Calculated properties

formula  symmetry  system  theory  remark  result  measured
CuZnGa2Si3BN8  Pc  Fe on Ga's site  r²SCAN, against HSE06's band edges  -  defect's acceptor level, above the valence-band top 1.87 eV; defect's deepest level, from the nearer band edge 1.70 eV  -
Zr$_3$Cd$_2$B$_4$  P$\bar{3}$m1, no. 164  -  r²SCAN+rVV10  -  magnetic moment 0.00 μB per atom  -
CsCl-type KI  -  -  r²SCAN+rVV10  -  magnetic moment 0.00 μB per atom  -
CuAu-ordered CuAlSe$_2$  P$\bar{4}$m2, no. 115  -  r²SCAN+rVV10  -  formation energy -0.72 eV per atom  -
Ba$_8$Pd$_8$O$_{23}$  P$\bar{1}$, no. 2  -  r²SCAN+U  -  energy above competing phases 31 meV/atom  -
CsCu$_3$O$_2$(0001) surface  P$\bar{3}$m1, no. 164  another cut  r²SCAN+rVV10  may be polar  surface energy 0.75 J/m²  -
B2 RuGa  Pm$\bar{3}$m, no. 221  -  r²SCAN+rVV10  -  volume 13.4 Å³ per atom  volume 13.64 Å³/atom (diffraction)
LiTlBa$_2$Mg$_4$W$_2$O$_8$(PO$_4$)$_4$  C2, no. 5  -  hybrid DFT (HSE06)  -  theoretical least direct gap 4.11 eV; theoretical band gap with spin-orbit coupling 4.06 eV  -
LaAlTe  Cmcm, no. 63  -  r²SCAN+rVV10  -  shear modulus 31 GPa; Young's modulus 76 GPa  -
BiPt$_2$P$_7$F$_{24}$(11$\bar{2}$0) surface  R3m, no. 160  -  r²SCAN+rVV10  -  ionization energy 6.97 eV  -
Ba$_2$B$_3$C$_{15}$  P6$_3$/mmc, no. 194  -  DFT (r2SCAN)  -  density 3.05 g/cm³; energy above competing phases 54 meV/atom; cohesive energy 6.99 eV/atom; states at Fermi level 0.24 per eV per atom  -
Ti$_{17}$O$_{32}$  I$\bar{4}$m2, no. 119  -  DFT (r2SCAN)  the magnetic order is undecided  magnetic moment 0.00 μB per atom  -
anhydrite II (CaSO$_4$)  -  -  r²SCAN+rVV10  -  volume 12.5 Å³ per atom  volume 12.73 Å³/atom (diffraction)
Ni$_2$CuSi  P4/mmm, no. 123  -  DFT (r2SCAN)  -  shear modulus 58 GPa; Young's modulus 158 GPa  -
Pm4O5Se  P-3m1  -  an optimally tuned hybrid  4f levels left out  theoretical band gap 4.03 eV  -
VO(NO$_3$)$_3$  P2$_1$/c, no. 14  -  hybrid DFT (HSE06)  -  theoretical least direct gap 4.78 eV  -